| crystal | space group | system | method | remark | result | measured |
|---|---|---|---|---|---|---|
| tetragonal Al1 Ni2 V1 (110) | P4/mmm, #123 | 5.6 Å film | HSE06 | - | computed Eg 0.00 eV | bulk Al1 Ni2 V1 (Heusler, Fm-3m): band gap 0 eV (a metal, no gap) |
| hexagonal diamond silicon | P63/mmc, #194 | Au_{Si} center, 1 in 48 | HSE06 | doubtful | computed maximum bandgap in the neighbourhood of the Fermi energy 0.223 eV | undoped Si (4-layer polytype, P63/mmc): band gap 1.2 eV (optical transmission) |
| NdNi2B2C | I4/mmm | neutral Nd vacancy, 30-atom cell | r2SCAN | - | cell spin magnetic moment 12.86 μB; maximum spin magnetic moment on a single atom 2.685 μB | - |
| rhombohedral Hf1 P2 Sc1 (10-10) | R-3m, #166 | 10.6 Å film | r2SCAN+SOC | - | N(E) within ~0.2 eV of EF 0.461 states/eV per atom | - |
| Cd4HgS2Se3 | R3m | - | r2SCAN | - | unit-cell parameter a 4.275 Å; unit-cell parameter c 52.38 Å; mass density 5.715 g/cc; mean nearest-neighbor separation 2.596 Å; shortest interatomic distance d_min 2.549 Å | - |
| triclinic Au1 Br1 Te2 | P1, #1 | - | HSE06+D3(BJ) | - | computed Eg 0.00 eV | - |
| tetragonal Cu1 Ga4 Ir3 Sr2 | P-4m2, #115 | v_{Sr}⁰ center, 30-atom cell | r2SCAN | - | avg. 1NN radial relaxation around the defect (+ outward, − inward) -0.040 Å; maximum host-atom displacement 0.107 Å | - |
| trigonal Pt2 Se8 Sn1 Ti1 | P3m1, #156 | Sb_{Sn} center, 1 in 4 | r2SCAN+SOC | - | N(E) within ~0.4 eV of EF 0.235 states/eV per atom | - |
| tetragonal ordered InAs0.75Sb0.25 | I-42m, #121 | As_{Sb}⁰ center, 32-atom cell, from the pure elements | MACE-MPA-0 (machine-learned potential) | - | formation energy -0.29 eV | - |
| TiCu3AgAl | Amm2 | - | EAM (force field) | - | highest phonon frequency at q = 0 for the cell used in the calculation 266.2 cm-1; excess enthalpy over a mechanical mixture of Cmmm TiCu4Al and Cmmm TiAg4Al 30.95 meV atom⁻¹ | - |
| tetragonal Al1 La5 Mg4 (110) | P4/mmm, #123 | 8.2 Å film | PBEsol | - | workfunction 3.30 eV | - |
| hexagonal Ge1 Nb1 Pt1 (11-20) | P-6m2, #187 | 8.6 Å film | LDA | - | N(E) within ~0.2 eV of EF 0.601 states/eV per atom | - |